zinc-blende InAs (space group F-43m), -4.5% biaxial strain in the (001) plane by RPBE → volume 29.2 Å³/atom; vs experimental value: unstrained InAs (F-43m): volume 27.79 Å³/atom (diffraction)
Ag2GaAlO4 (space group P-3m1) by PBEsol → shear modulus (Hill average) 55.20 GPa, Young's modulus (Hill average) 148.6 GPa, elastic constant C11 267.9 GPa, elastic constant C12 86.76 GPa, elastic constant C13 77.98 GPa
W2SSe3 (space group P-3m1) by vdW-DF-C09 (remark: doubtful: it includes the strain energy of another functional's geometry) → formation energy -0.67 eV/atom
MnZrO2Br2 (space group Pmm2) by vdW-DF-cx → volume 20.4 Å³/atom
zirconium palladium nickel silicide ZrPdNi2Si4 (space group Pm) by LDA → density of states within about 0.4 eV of the Fermi level 0.424 states/eV per atom
BaPd2PSb (space group P4mm), -1% biaxial strain in the (001) plane by PBE → lattice constant a 4.364 Å, lattice constant c 6.210 Å, density 7.062 g/cm³, mean distance to the nearest neighbour 2.704 Å, shortest distance from Sb to its first shell of neighbours 2.746 Å, longest distance from Sb to its first shell of neighbours 2.749 Å
lead titanium fluoride Pb3TiF10 (space group Pmmm) by PBE → lattice constant a 3.829 Å, lattice constant b 6.915 Å, lattice constant c 7.445 Å, density 7.240 g/cm³, mean distance to the nearest neighbour 2.298 Å
smithsonite (ZnCO3) (space group R-3c), -0.8% biaxial strain in the (0001) plane by r2SCAN → lowest optical phonon at the zone centre (negative if imaginary) 157.0 cm⁻¹, mean electronic relative permittivity 3.235, long-wavelength refractive index (mean over directions) 1.799, birefringence (extraordinary less ordinary index) -0.218; vs experimental value: unstrained ZnCO3 (R-3c): refractive index 1.7; unstrained ZnCO3 (smithsonite, R-3c): size of the birefringence 0.23 (at 589 nm)
CuGe2SnO5 (space group P3m1) by rev-vdW-DF2 → formation energy -1.08 eV/atom
hafnium titanium germanide HfTiGe2 (space group P2_1/m) by PBE+SOC (remark: doubtful: it includes the strain energy of another functional's geometry) → formation energy -0.59 eV/atom
cobalt nickel ruthenium silicide CoNi2RuSi4 (space group Pm), at 6 GPa by PBEsol → lattice constant a 5.356 Å, lattice constant b 2.947 Å, lattice constant c 5.973 Å, density 6.864 g/cm³, mean distance to the nearest neighbour 2.280 Å
AgBC (space group P6_3/mmc) by PBEsol → volume 10.0 Å³/atom
intermetallic RuCo (space group P3m1) by PBE → net magnetic moment 0.59 μB/atom
nickel gold oxide NiAu2O4 (space group I4_1/a), +1% biaxial strain in the (001) plane by MACE-MPA-0 (machine-learned potential) (remark: doubtful: it relaxed to a cell whose proportions differ from the given one's by over 8%) → volume 12.4 Å³/atom
PtNi3SiGe3 (space group Pm) by vdW-DF-cx → density of states within about 0.2 eV of the Fermi level 0.332 states/eV per atom
hexagonal YAlO3 (space group P63/mmc) by PBEsol → volume 11.7 Å³/atom; vs experimental value: volume 12.34 Å³/atom (diffraction)
Sn2Si4C5Ge (space group Pm), +1% uniaxial strain along [100], other dimensions held by LDA → calculated band gap 0.00 eV
copper cobalt manganese oxide Cu2CoMnO4 (space group I-4m2), +1% biaxial strain in the (001) plane by MACE-MPA-0 (machine-learned potential) (remark: doubtful: it relaxed to a cell whose proportions differ from the given one's by over 8%) → volume 10.6 Å³/atom
intermetallic GdAuAl3 (space group I4mm) by MACE-MPA-0 (machine-learned potential) → volume 19.8 Å³/atom
GeSiO4 (space group I-4), -1.2% biaxial strain in the (110) plane by PBEsol → mean electron effective mass 0.54 m_e
PbBrI (space group P3m1), +1.6% biaxial strain in the (0001) plane by r2SCAN+rVV10 → volume 39.0 Å³/atom
cadmium zinc oxide CdZn4O5 (space group Cm), -0.8% biaxial strain in the (001) plane by PBEsol (remark: doubtful: the gap is so narrow that the bands may be inverted) → hole mass (harmonic mean over directions) 0.177 m_e
intermetallic Au2PdSn (space group Fm-3m) by MACE-MPA-0 (machine-learned potential) → elastic constant C11 91.32 GPa, elastic constant C12 114.7 GPa, elastic constant C44 35.90 GPa
intermetallic TiTaNbAl9 (space group Fmm2), +1.5% shear strain between [001] and [010] by r2SCAN → mean distance to the nearest neighbour 2.697 Å, shortest distance from Ta to its first shell of neighbours 2.707 Å, longest distance from Ta to its first shell of neighbours 2.891 Å
intermetallic CoPt2Ni (space group Cmmm) by PBEsol → volume 12.9 Å³/atom
Ge2HfSnO6 (space group P4/mmm) by HSE06 → calculated band gap 2.56 eV
tetragonal WO3 (space group P4/nmm), +3% uniaxial strain along [110] by PET-MAD-S 1.6 (machine-learned potential) → energy relative to the unstrained cell 16.56 meV/atom, uniaxial stress, positive in tension 12.47 GPa
InS, sheet, +0.75% uniaxial strain in its plane, at right angles to a shortest lattice vector by PET-OMAD-S (machine-learned potential) → lowest optical phonon at the zone centre (negative if imaginary) 35.89 cm⁻¹
rock-salt ScAs by PBE → density 4.833 g/cm³, mean distance to the nearest neighbour 2.741 Å, lattice constant a 5.482 Å, mean distance from the As site to its 6 nearest neighbours 2.741 Å; vs experimental value: a = 5.49 Å (rock-salt)
cadmium mercury selenide CdHg3Se4 (space group P-43m), -0.5% biaxial strain in the (001) plane by r2SCAN → lowest optical phonon at the zone centre (negative if imaginary) 11.72 cm⁻¹
In2TeSe (space group R3m) by r2SCAN+D3(BJ) → formation energy -0.54 eV/atom
chalcopyrite LiGaTe2 (space group I-42d) by PBEsol → density 4.693 g/cm³, mean distance to the nearest neighbour 2.649 Å, lattice constant a 6.318 Å, lattice constant c 11.77 Å, mean distance from the Li site to its 4 nearest neighbours 2.728 Å; vs experimental value: a = 6.338, c = 11.701 Å (chalcopyrite, 300 K, powder XRD)